DFT results

DFT-PBEsol gives ZrNbN2 (P-6m2, no. 187) a volume of 11.0 Å³/atom.
DFT-PBEsol predicts that villiaumite (NaF) (at a pressure of 6 GPa) has a volume of 11.3 Å³/atom. When NaF (Fm-3m) at ambient pressure is measured, the volume is 12.44 Å³/atom (303 K, diffraction).